Calculated properties

* epsilon-Cu3Sn (Pmmn), -3% uniaxial strain along [001]: PBE+D3(BJ) computed band-gap energy 0.0 eV [measured: unstrained Cu3Sn (Cmcm): band gap = 0 eV (metallic, no gap)]
* SrFe2HfO6 (#155): DFT (PBEsol) (remark: doubtful) volume 11 Å3/atom
* LiLaHfTiO6 (F-43m): DFT (LDA) (remark: doubtful) electron effective mass m* 0.63 m_0
* ordered Mg0.5Cd0.5Se (#156), lattice fixed to that of MgCdS2: HSE06@PBE computed direct band gap 2.784 eV
* MgFeF4 (Cmmm), -0.75% uniaxial strain along [001]: PET-OMat-S (machine-learned potential) volume 12 Å3/atom
* Ga5AlP2As4 (R3), at 6 GPa: DFT (PBE) volume 21 Å3/atom
* Ba2ZrTiO6 (#38), -3% equibiaxial strain in (001): hybrid DFT (HSE06) computed band-gap energy 4.3 eV [measured: unstrained Ba2ZrTiO6 (alloy, Pm-3m): band gap = 3.3 eV (diffuse reflectance)]
* WO3 (Cmcm), -2% uniaxial strain along [100]: DFT (r2SCAN) volume 14 Å3/atom [measured: unstrained WO3 (P21/c): volume = 13.22 Å³/atom (diffraction)]
* Sr2SbCl (#156): HSE06@PBE computed direct band gap 1.811 eV
* ordered Sc0.5Al0.5N (#12): CHGNet 0.3.0 (machine-learned potential) volume 10 Å3/atom
* Ba2HfTaO6 (#123), uniaxially strained by -3.6% along [001], zero transverse strain: DFT (r2SCAN) (remark: doubtful: the k-mesh, or the interpolation on it, may be too coarse) near-Fermi-level density of states (DOS, window half-width ≈ 0.2 eV) 0.191 states/eV per atom
* Zr6MnTe2 (#189): hybrid DFT (HSE06) magnetic moment 0.3 Bohr magnetons per atom
* B2 CoFe (#221), pressure: 1.5 GPa: DFT (PBE) magnetic moment 2.3 Bohr magnetons per atom [measured: CoFe (Pm-3m) at ambient pressure: saturation moment per atom = 2.5 μB (0 K)]
* Ga2Al2SnO8 (#12), -1% equibiaxial strain in (100): DFT (PBEsol) energy relative to the unstrained structure 2.290 meV per atom, mean in-plane stress σ∥ (positive = tensile) -3.291 GPa
* Ga5P3As2 (R3m): DFT (PBEsol) directionally averaged hole effective mass (harmonic mean) 0.166 m_0
* ordered Mg0.5Zn0.5O (#166), uniaxially strained by +1% along [11-20], zero transverse strain: DFT (PBEsol) ⟨dNN⟩ 2.114 Å, shortest Zn–neighbor distance in the first coordination shell 2.133 Å, longest Zn bond length in the first coordination shell 2.151 Å